{"compound": "tetragonal Ag-Co compound AgCo7", "space_group": "P4/mmm, #123", "method": "EAM (force field)", "K_0 [GPa]": 164}
{"compound": "delafossite AgInO2", "space_group": "R-3m", "system": "-2% uniaxial strain along [11-20]", "method": "WC", "remark": "without LO-TO splitting", "highest-frequency Γ mode without LO–TO splitting [cm^-1]": 602, "experiment": "unstrained AgInO2 (3-layer polytype, R-3m): highest zone-centre phonon = 614 cm⁻¹ (powder, Raman)"}
{"compound": "rhombohedral ordered In0.2Sc0.2Al0.6N", "space_group": "R3m, #160", "method": "HSE12", "theoretical E_g [eV]": 3.15}
{"compound": "orthorhombic Mg2Se2SiTe2", "space_group": "Fmm2, #42", "method": "r2SCAN+D4", "volume [Å³ per atom]": 30.2}
{"compound": "monoclinic GeNb2O8Sr", "space_group": "C2/m, #12", "system": "-1% (001) biaxial strain", "method": "PET-OMAD-S (machine-learned potential)", "remark": "without LO-TO splitting", "highest-frequency Γ mode without LO–TO splitting [cm^-1]": 898}
{"compound": "tetragonal Mg-Sc-Pd compound MgSc2Pd3", "space_group": "P4/mmm, #123", "method": "MS-PBEl", "volume [Å³ per atom]": 17.4}
{"compound": "In2Al3As3Bi2", "space_group": "R3m", "system": "on the lattice of In2Al3As3Sb2", "method": "MN15-L", "mean density of states in a window of roughly ±0.2 eV centred on E_F [states/eV per atom]": 0.127}
{"compound": "HfV3S6", "space_group": "R-3", "method": "DFT-PBEsol", "CBM effective mass [mₑ]": 1.00}